formula	symmetry	system	measured	functional	remark	highest zone-center phonon frequency [cm⁻¹]
InBN<sub>2</sub>	P-4m2	-1% biaxial strain in the (001) plane	-	DFT (PBEsol)	without LO-TO splitting	893
Ga<sub>2</sub>AlNAs<sub>2</sub>	I-4m2	-1% biaxial strain in the (001) plane	-	DFT (PBEsol)	without LO-TO splitting	466
tetragonal AgGaS<sub>2</sub>	-	-	highest zone-centre phonon = 368 cm⁻¹ (a transverse E mode)	DFT (PBEsol)	without LO-TO splitting	350
Sb<sub>4</sub>C<sub>3</sub>	R-3m	-	-	PET-OMAD-S (machine-learned potential)	without LO-TO splitting	558
Ti<sub>2</sub>NbCN<sub>2</sub>	I4/mmm	-	-	DFT (PBEsol)	without LO-TO splitting	658
Zr2Ag	I4/mmm	+1.5% biaxial strain in the (001) plane, other dimensions held	-	PET-OMat-S (machine-learned potential)	without LO-TO splitting	188
CuNiAl<sub>2</sub>	Fm-3m	-	-	DFT (PBEsol)	without LO-TO splitting	318
TiTaAl<sub>2</sub>	P4/mmm	-	-	PET-OMAD-S (machine-learned potential)	without LO-TO splitting	304
ZrTaN<sub>2</sub>	P-6m2	-	-	PET-OMat-S (machine-learned potential)	without LO-TO splitting	644
NiAs-type PtSn	-	at 2 GPa	-	optB88-vdW	without LO-TO splitting	175
VMoN2	Pmm2	-	-	DFT (PBEsol)	without LO-TO splitting	644
Zr4CN3	Pm-3m	-	-	PET-OMAD-S (machine-learned potential)	without LO-TO splitting	551
1T-SnS<sub>2</sub>	-	-	highest zone-centre phonon = 339 cm⁻¹ (single crystal, room-temperature far-infrared reflectivity)	DFT (LDA)	without LO-TO splitting	334
akimotoite (MgSiO3)	R-3	at 6 GPa	MgSiO3 (R-3) at ambient pressure: highest zone-centre phonon = 802 cm⁻¹ (powder, 293 K, Raman spectroscopy)	DFT (PBEsol)	without LO-TO splitting	803
ScInN<sub>2</sub>	R-3m	-	-	optB86b-vdW	without LO-TO splitting	577
arsenopyrite-type RuAsS	-	-	-	DFT (PBEsol)	without LO-TO splitting	459